First-principles data

compound & space group & case & functional & remark & result & measured \\
\hline
NiFe & C2/m & -0.8% uniaxial strain along [001] & GGA-PBE & - & density of states within about 0.2 eV of the Fermi level 0.865 states/eV per atom; mean Fermi velocity 3.025 10⁵ m/s; spin polarisation near the Fermi level -62.66 %; largest spin moment on one atom 2.625 μB; energy relative to the unstrained cell 0.578 meV/atom; uniaxial stress, positive in tension -1.932 GPa & unstrained NiFe (alloy, Fm-3m): ordered moment = 2.6 μB (for Fe, neutron diffuse scattering) \\
Se2 Ta1 & - & 2D form & GGA-PBEsol & - & density of states within about 0.2 eV of the Fermi level 0.790 states/eV per atom & - \\
La2 Pb1 Si2 Zn1 & Imm2 & on the lattice of La2HgPbSi2 & GGA-PBEsol & - & density of states within about 0.2 eV of the Fermi level 0.422 states/eV per atom & - \\
Cd1 In1 Se1 Te1 & P4/mmm & +4.5% uniaxial strain along [110], other dimensions held & GGA-PBEsol & - & density of states within about 0.2 eV of the Fermi level 0.236 states/eV per atom; mean Fermi velocity 10.92 10⁵ m/s; energy relative to the unstrained cell 13.80 meV/atom; uniaxial stress, positive in tension 3.718 GPa & - \\
TiS2 & P-3m1 & +3% biaxial strain in the (0001) plane & GFN1-xTB (tight binding) & doubtful: it relaxed to a cell whose proportions differ from the given one's by over 8% & density of states within about 0.2 eV of the Fermi level 0.473 states/eV per atom; mean Fermi velocity 0.967 10⁵ m/s; energy relative to the unstrained cell 11.94 meV/atom; mean in-plane stress, positive in tension 3.381 GPa & - \\
CuSnO2 & - & sheet, +0.75% biaxial strain in its plane & DFT-LDA & doubtful: the average over energy may be far from the value at the Fermi level itself, and can even change the other way & density of states within about 0.2 eV of the Fermi level 0.242 states/eV per atom & - \\
Mo1 P1 & I4$_{1}$md & on the lattice of TaP & r²SCAN & - & density of states within about 0.2 eV of the Fermi level 0.607 states/eV per atom; mean Fermi velocity 3.999 10⁵ m/s & - \\
Co1 Fe4 Ni5 & P4/mmm & on the lattice of Fe4CoPt5 & GGA-PBEsol & - & density of states within about 0.2 eV of the Fermi level 0.958 states/eV per atom; spin polarisation near the Fermi level -62.19 %; largest spin moment on one atom 2.925 μB & - \\
AlB3N3As & P3m1 & at 4 GPa & DFT-LDA & - & density of states within about 0.2 eV of the Fermi level 0.219 states/eV per atom & - \\
calcite-type VBO$_{3}$ & - & spins ferromagnetic & optB86b-vdW & - & density of states within about 0.2 eV of the Fermi level 0.446 states/eV per atom; spin polarisation near the Fermi level 100 %; largest spin moment on one atom 1.917 μB & - \\
Mn6IrCoN2 & Fm-3m & - & PW91 & - & density of states within about 0.2 eV of the Fermi level 1.194 states/eV per atom; spin polarisation near the Fermi level 11.93 %; largest spin moment on one atom 1.889 μB & - \\
LaPd2In & P63/mmc & - & MS2 & doubtful: the average over energy may be far from the value at the Fermi level itself, and can even change the other way & density of states within about 0.2 eV of the Fermi level 0.522 states/eV per atom & - \\
Fe1 Na1 O2 & R$\bar{3}$m & - & GGA-PBEsol & - & density of states within about 0.2 eV of the Fermi level 0.801 states/eV per atom; mean Fermi velocity 0.524 10⁵ m/s; spin polarisation near the Fermi level -100 %; largest spin moment on one atom 0.933 μB & Fe1 Na1 O2 (β, Pna21): ordered moment = 4.2 μB (for Fe, 290 K) \\
Hf1 Ni1 Si2 & Pmn2$_{1}$ & -1.5% uniaxial strain along [100] & GGA-PBE & - & density of states within about 0.2 eV of the Fermi level 0.280 states/eV per atom; energy relative to the unstrained cell 1.689 meV/atom; uniaxial stress, positive in tension -2.518 GPa & - \\
As1 Ge2 V1 & - & 2D form, +0.5% biaxial strain in its plane & r2SCAN+rVV10 & - & density of states within about 0.2 eV of the Fermi level 0.388 states/eV per atom & - \\
Al2 As1 Sb1 & P4/mmm & on the lattice of Al2PSb & r²SCAN & - & density of states within about 0.2 eV of the Fermi level 0.457 states/eV per atom; mean Fermi velocity 6.470 10⁵ m/s & - \\